LDA run on NaCuF2 [P4/mmm, No. 123] finished: enthalpy of formation = -2.00 eV/atom
r2SCAN run on orthorhombic chromium monoboride finished: average volume per atom = 8.2 Å3/atom [observed: volume 8.55 Å³/atom (diffraction)]